DFT results

Task: estimate the r2SCAN result for Zr2Se3 [C2/m].
Answer: mean ε2 of the transitions between bands from 800 to 2500 nm 15.1, mean absorption of a small sphere in water from 700 to 1350 nm 13.2 μm² per μm³ and mean absorption of a small sphere in water from 400 to 700 nm 19.9 μm² per μm³

Task: estimate the rev-vdW-DF2 result for orthorhombic InAsTe [Pnma, No. 62].
Answer: density 5.81 g/cm³ and energy above competing phases 54 meV/atom
As measured, InAsTe (cubic) has a density of 6.1 g/cm³ (calculated from lattice parameter, X-ray diffraction).

Q: What does r2SCAN give for the (0001) surface plane of rhombohedral YHf3N4 [R-3m, No. 166]?
A: The surface energy is 2.24 J/m2.

Q: What does r2SCAN+rVV10 give for monoclinic Sn2SiS6 [C2/c, No. 15]?
A: The lattice thermal conductivity in its best direction at 300 K by the Boltzmann equation in r2SCAN is 1.13 W/(m K).

Q: What does r2SCAN+rVV10 give for the (10-12) surface plane of trigonal NaLiZnS2 [P3m1, No. 156]?
A: The surface energy is 0.57 J/m2.

Task: estimate the r2SCAN result for hexagonal V2CuC [P63/mmc, No. 194].
Answer: net magnetic moment 0.00 μB/atom

Q: What does r2SCAN+rVV10 give for kotulskite (palladium monotelluride) [P63/mmc, No. 194]?
A: The volume is 21.5 Å³/atom.
When it is measured, the volume is 21.17 Å³/atom (diffraction).

Task: estimate the r2SCAN result for cubic Al3Si [Pm-3m, No. 221].
Answer: formation energy 0.15 eV/atom

Q: What does r2SCAN give for the (110) surface plane of orthorhombic Ba3ZrF10 [Cmcm, No. 63]?
A: The surface energy is 0.51 J/m2.

Task: estimate the DD-RSH-CAM with spin-orbit coupling result for K5AsS4Br2 [Amm2].
Answer: computed band gap 5.20 eV

Task: estimate the r2SCAN result for the (100) surface plane of A15 V3Au [Pm-3n, No. 223].
Answer: surface energy 2.35 J/m2

Q: What does r2SCAN give for orthorhombic ZrSb [Cmcm, No. 63]?
A: The width of the hyperbolic range of photon energy is 0.00 eV, the chroma C* is 3, the lightness L* is 75, the redness a* is 0.00, the yellowness b* is 3 and the least plasma energy over polarisations is 2.11 eV.